compound  space group  system  functional  result  measured
hcp Mg  P6₃/mmc  biaxially strained by -3.6% in the (11-20) plane  rSCAN  density of states within about 0.2 eV of the Fermi level 0.347 states/eV per atom; mean in-plane stress, positive in tension -2.360 GPa  -
Al₂GaNAs₂  P3m1  -  DFT (PBE)  density of states within about 0.2 eV of the Fermi level 0.099 states/eV per atom  -
Li-Hg-Ga-Bi compound LiHg₃Ga₃Bi  P4mm  -  DFT (PBEsol)  density of states within about 0.2 eV of the Fermi level 0.375 states/eV per atom  -
tin sulfide (SnS)  P6₃/mmc  -  rVV10  density of states within about 0.2 eV of the Fermi level 0.115 states/eV per atom; shear modulus (Hill average) 22.13 GPa; Young's modulus (Hill average) 58.14 GPa; energy relative to the Pnma structure 110.4 meV/atom  SnS (Pnma): shear modulus = 23.1 GPa (at room temperature, from the speeds of sound, on a sintered polycrystal), Young's modulus = 39.6 GPa (ultrasonic pulse echo)
InGaNAs  R3m  +3% uniaxial strain along [11-20]  PBE+D3(BJ)  density of states within about 0.2 eV of the Fermi level 0.284 states/eV per atom  -
TaSiC₂  R3m  in the unit cell of TiSiC₂  DFT (r2SCAN)  density of states within about 0.2 eV of the Fermi level 0.335 states/eV per atom; mean Fermi velocity 4.110 10⁵ m/s; shear modulus (Hill average) 106.1 GPa; Young's modulus (Hill average) 279.3 GPa; elastic constant C11 452.3 GPa; elastic constant C12 151.3 GPa  -
Mn-Co-Pd-Ni compound MnCoPdNi  Pmm2  biaxially strained by -3% in the (001) plane  DFT (PBE)  density of states within about 0.2 eV of the Fermi level 0.766 states/eV per atom; mean Fermi velocity 2.842 10⁵ m/s; spin polarisation near the Fermi level -54.46 %; largest spin moment on one atom 3.331 μB; energy relative to the unstrained cell 23.80 meV/atom; mean in-plane stress, positive in tension -9.693 GPa  -
hafnium zirconium nitride (HfZr₂N₃)  P-3m1  -  TPSS  density of states within about 0.2 eV of the Fermi level 0.310 states/eV per atom  -